tetragonal SrTiO3 (I4/mcm): calculated and measured properties

### Electron mass
| source | value | notes |
|---|---|---|
| LDA | 0.577 m_e | calculated |
| PW91 | 0.62 m_e | calculated |
| AM05+U | 0.655 m_e | calculated |
| r2SCAN | 0.633 m_e | calculated |
| GLLB-SC | 0.801 m_e | calculated |
| PBEsol | 0.58 m_e | calculated |
| PBE | 0.61 m_e | calculated |
| HSE06 | 0.573 m_e | calculated |
| mBEEF | 0.64 m_e | calculated |
| measured | 1.5 m_e | single crystal, quantum oscillations |

### Lattice constant a
| source | value | notes |
|---|---|---|
| PBE | 5.558 Å | calculated |
| r2SCAN | 5.528 Å | calculated |
| PBEsol | 5.496 Å | calculated |
| HSE06 | 5.504 Å | calculated |
| LDA | 5.435 Å | calculated |
| measured | 5.507 Å | 50 K |
| measured | 5.51 Å | tetragonal, below 105 K |
| measured | 5.511 Å | diffraction |

### Band gap
| source | value | notes |
|---|---|---|
| AK13 | 2.36 eV | calculated |
| LDA | 1.90 eV | calculated |
| PBE0 | 4.12 eV | calculated |
| mBEEF | 2.35 eV | calculated |
| GW (G0W0 from PBE) | 3.47 eV | calculated |
| PBEsol | 1.92 eV | calculated |
| TASK | 2.71 eV | calculated |
| PBE | 1.93 eV | calculated |
| r2SCAN | 2.31 eV | calculated |
| PBEsol+U+D3(BJ)-ATM | 2.51 eV | calculated |
| GW (G0W0 from r2SCAN) | 3.46 eV | calculated |
| HSE06 | 3.39 eV | calculated |
| GW (G0W0 from HSE06) | 3.74 eV | calculated |
| mBJ | 2.91 eV | calculated |
| measured | 3.26 eV | perovskite, single crystal, 3 K, optical absorption |
| measured | 3.22 eV | perovskite, single crystal, 8 K, photoluminescence |
| measured | 3.25 eV | perovskite, single crystal, 8 K, time-gated photoluminescence |
| measured | 3.2 eV | single crystal, 4.2 K, spectroscopic ellipsometry |

### Debye temperature
| source | value | notes |
|---|---|---|
| PBE | 603.5 K | calculated |
| PBEsol | 573 K | calculated |
| LDA | 653.2 K | calculated |
| r2SCAN | 647.2 K | calculated |
| measured | 495 K | single crystal, calorimetric, relaxation calorimetry |
| measured | 515 K | single crystal, calorimetric, relaxation calorimetry |
| measured | 513 K | single crystal, calorimetric, low-temperature specific heat |